DFT (PBE) gives orthorhombic Ni₃Pd (Pmmn, No. 59) (in the ferromagnetic phase) an atomic volume of 12.1 Å³ per atom. DFT (PBEsol) gives rock-salt CdTe (Fm-3m) a D(E) averaged from about 0.2 eV below to about 0.2 eV above E_F of 0.429 states/eV per atom and a ⟨v_F⟩ of 5.922 10⁵ m/s. DFT-LDA predicts that a two-dimensional crystal of TiVSe₂Te₂ (biaxial in-plane strain ε = +2%) has a net magnetic moment μ of 0.19 Bohr magnetons per atom. DFT (PBEsol) predicts that trigonal Te (P3121) (+0.5% biaxial strain in the (0001) plane) (remark: without LO-TO splitting) has a top zone-centre optical mode of 126 cm⁻¹. In experiments on unstrained Te (P3221), the highest zone-centre phonon is 141 cm⁻¹ (Raman at room temperature). DFT (PBE) gives orthorhombic TiSi₃O₈ (Fmm2, No. 42) (remark: doubtful) an electron effective mass m* of 5.95 m_0. DFT-LDA gives rhombohedral Sc₂Ge₃Te₆ (R3m, No. 160) ((0001) biaxial strain, ε = +1%) an atomic volume of 27.1 Å³ per atom. DFT (PBE) gives monoclinic MgCdZn₄O₆ (Cm, No. 8) (under uniaxial strain of -0.8% in the [010] direction) a distance from Mg to its farthest first-shell neighbor of 2.010 angstrom and a mean transverse strain ε_trans of 0.271 %. r2SCAN meta-GGA predicts that caesium silver bismuth chloride double perovskite (Fm3̄m, No. 225) has an atomic volume of 31.5 Å³ per atom. Experimentally, it has a volume of 31.43 Å³/atom (293 K, diffraction). HSEsol predicts that hexagonal scandium oxysulphide (P6₃/mmc, No. 194) (under uniaxial strain of +1% in the [11̄00] direction) has a calculated band-gap energy of 3.16 eV. DFT (PBEsol) predicts that monoclinic GeSi₃C₃Sn (C2, No. 5) has a lattice parameter along the a axis of 10.63 angstrom, a lattice constant b of 4.789 angstrom, a c-axis lattice parameter of 9.584 angstrom, a theoretical density of 4.683 g/cm³, an average nearest-neighbor distance of 1.989 angstrom and an interaxial angle β in the conventional cell of 115.0 deg. DFT (PBE) gives orthorhombic DyFe₁₀Si₂ (Immm, No. 71) an E_f of -0.25 eV per atom. GFN1-xTB (tight binding) gives tetragonal InGa₂N₃ (I4̄m2, No. 119) ((001) biaxial strain, ε = +2%) a lowest q = 0 optical phonon frequency ν_opt (minus sign if imaginary) of 89.37 cm⁻¹. HSE06 hybrid DFT gives a two-dimensional crystal of MoSeTe (biaxial in-plane strain ε = +0.5%) (remark: doubtful) an ionization energy of 5.94 eV. DFT (PBE) predicts that VAg3 (Pm-3m) (-0.5% uniaxial strain along [111]) has an atomic volume of 17.6 Å³ per atom. DFT (PBEsol) gives orthorhombic MnFeNi (Imm2, No. 44) ((001) biaxial strain, ε = +2.4%) (remark: doubtful) a lattice parameter along the a axis of 2.469 angstrom, a lattice constant b of 3.544 angstrom, a c-axis lattice parameter of 7.172 angstrom, a theoretical density of 8.967 g/cm³, an average nearest-neighbor distance of 2.379 angstrom and a minimum distance from Mn to its nearest neighbors of 2.375 angstrom. r2SCAN meta-GGA gives Ge7Si (Cm) (remark: doubtful: it includes the strain energy of another functional's geometry) an E_f of 0.00 eV per atom. DFT (PBE) predicts that monoclinic TiVO₄ (Pc, No. 7) (under uniaxial strain of +1.5% in the [001] direction, other dimensions fixed) has a D(E) averaged from about 0.4 eV below to about 0.4 eV above E_F of 0.341 states/eV per atom, a spin polarization around the Fermi energy of 90.55 %, a maximum local spin moment of 0.757 μB, a total energy per atom referenced to zero strain of 2.151 meV atom⁻¹ and an axial stress under uniaxial loading (tensile positive) of 4.624 GPa. MACE-MPA-0 (machine-learned potential) predicts that tetragonal Mg₂Ni (I4/mcm, No. 140) has a θ_D^el of 357.2 K. As measured, Mg2Ni (P6222) has a Debye temperature of 420 K (Ni-site Debye temperature only, from gamma-ray scattering, nuclear resonant photon scattering). DFT (PBEsol) predicts that trigonal SnGe₂SiO₈ (P3m1, No. 156) (remark: without LO-TO splitting) has a top zone-centre optical mode of 1129 cm⁻¹. r2SCAN meta-GGA predicts that Al3As2Sb (P2/m) has a calculated band-gap energy of 0.00 eV. PBE+rVV10L gives Bi3SbSe3Te3 (Pm) (remark: doubtful: it includes the strain energy of another functional's geometry) an E_f of -0.26 eV per atom. MACE-MPA-0 (machine-learned potential) predicts that monoclinic Sr₂SO₅ (C2/m, No. 12) has an atomic volume of 16.2 Å³ per atom. r2SCAN meta-GGA gives rhombohedral TiNbC₂ (R3̄m, No. 166) (shear strain of +1.8% between the [11̄00] and [112̄0] directions) a D(E) averaged from about 0.2 eV below to about 0.2 eV above E_F of 0.302 states/eV per atom, a ⟨v_F⟩ of 6.462 10⁵ m/s, a total energy per atom referenced to zero strain of 2.370 meV atom⁻¹ and a shearing stress (τ) of 3.911 GPa. DFT (PBE) predicts that tetragonal LiPbN (P4₂/mmc, No. 131) (under an applied pressure of 3 GPa) (remark: without LO-TO splitting) has a top zone-centre optical mode of 781 cm⁻¹. MACE-MPA-0 (machine-learned potential) gives orthorhombic GeSi₁₁ (Pmm2, No. 25) (under uniaxial strain of +3% in the [010] direction) (remark: without LO-TO splitting) a top zone-centre optical mode of 415 cm⁻¹. DFT (PBEsol) predicts that cubic MgAuN (F4̄3m, No. 216) has a D(E) averaged from about 0.2 eV below to about 0.2 eV above E_F of 0.277 states/eV per atom and a ⟨v_F⟩ of 3.128 10⁵ m/s. DFT-LDA gives hexagonal Co₆TaGeSi (P6̄, No. 174) (AFM, alternating (0001) planes) a D(E) averaged from about 0.2 eV below to about 0.2 eV above E_F of 1.234 states/eV per atom and a maximum local spin moment of 0.005 μB. DFT-LDA gives monoclinic FeNiP₂Br₂ (Pm, No. 6) (under an applied pressure of 6 GPa) a D(E) averaged from about 0.2 eV below to about 0.2 eV above E_F of 0.531 states/eV per atom. DFT (PBE) predicts that YAlTaNbO8 (P2) (+2% uniaxial strain along [010]) has a lattice parameter along the a axis of 4.788 angstrom, a lattice constant b of 5.845 angstrom, a c-axis lattice parameter of 5.088 angstrom, a theoretical density of 6.038 g/cm³, an average nearest-neighbor distance of 1.938 angstrom and a minimum distance from Y to its nearest neighbors of 2.190 angstrom. MACE-MPA-0 (machine-learned potential) gives a two-dimensional crystal of ordered HfSe₁.₅S₁.₅ (remark: doubtful; without LO-TO splitting) a top zone-centre optical mode of 482 cm⁻¹. MACE-MPA-0 (machine-learned potential) predicts that hexagonal TaSn (P6₃/mmc, No. 194) has a lowest q = 0 optical phonon frequency ν_opt (minus sign if imaginary) of -66.18 cm⁻¹. DFT-LDA gives orthorhombic VGeSi (F222, No. 22) ((010) biaxial strain, ε = +0.8%) a calculated band-gap energy of 0.00 eV.